| crystal | symmetry | case | theory | V/N [Å³ per atom] | measured |
|---|---|---|---|---|---|
| Cu1 Ni1 Sb2 | P-3m1 | -2% isotropic strain within the (11-20) plane | DFT (r2SCAN) | 17.8 | unstrained Cu1 Ni1 Sb2 (P-3m1): volume = 18.26 Å³/atom (diffraction) |